Within rSCAN, LiBeAs (P4/nmm) is found to have a calculated band gap of 1.39 eV.

Within GW (G₀W₀@PBE), zinc-blende cadmium(II) selenide (F-43m) is found to have a calculated band gap of 1.27 eV. Experiment gives it a band gap of 1.7 eV (zincblende, 300 K).

half-Heusler TiPtGe (F-43m) was studied in hybrid DFT (HSE06), where its calculated band gap equals 1.72 eV.

ordered PbTe0.5S0.5 (P4/mmm) was studied in DFT-PBEsol, where its calculated band gap equals 0.00 eV.

Al3BN2P2 (P-4m2) (+2.4% uniaxial strain along [001], other dimensions held) was studied in hybrid DFT (HSE06), where its calculated band gap equals 0.98 eV.

reidite (ZrSiO4) (I41/a) was studied in HSE06@PBE, where its calculated band gap equals 6.44 eV. Measurements on ZrSiO4 (I41/amd) find a band gap of 7.1 eV (estimate from synchrotron-excited luminescence spectra).

Within hybrid DFT (HSE06), KLiTe (P4/nmm) is found to have a calculated band gap of 3.26 eV.

ordered Ta0.5Nb0.5N (P-6m2) (superlattice period 1 + 1) was studied in revPBE, where its calculated band gap equals 0.00 eV.

Within DFT-PBEsol, A15 Mo3Ge (Pm-3n) (on the lattice of Mo3Si) is found to have a calculated band gap of 0.00 eV. As measured, unstrained Mo3Ge (A15, Pm-3n) has a band gap of 0 eV (a metal, no gap).

Within DFT-PBE, tetragonal lead titanium oxide (pressure: 15 GPa) is found to have a calculated band gap of 1.57 eV.

rhombohedral lanthanum aluminum oxide (ε_biax = +1% in the (0001) plane) was studied in PBE0@PBE, where its calculated band gap equals 6.75 eV. As measured, unstrained LaAlO3 (R-3c) has a band gap of 5.6 eV (single crystal, optical measurement).

Cd2ZnSe3 (I-4m2) was studied in DFT (LDA), where its calculated band gap equals 0.58 eV. Experimentally, Cd2ZnSe3 (alloy, P63mc) has a band gap of 1.99 eV (295 K, photoluminescence).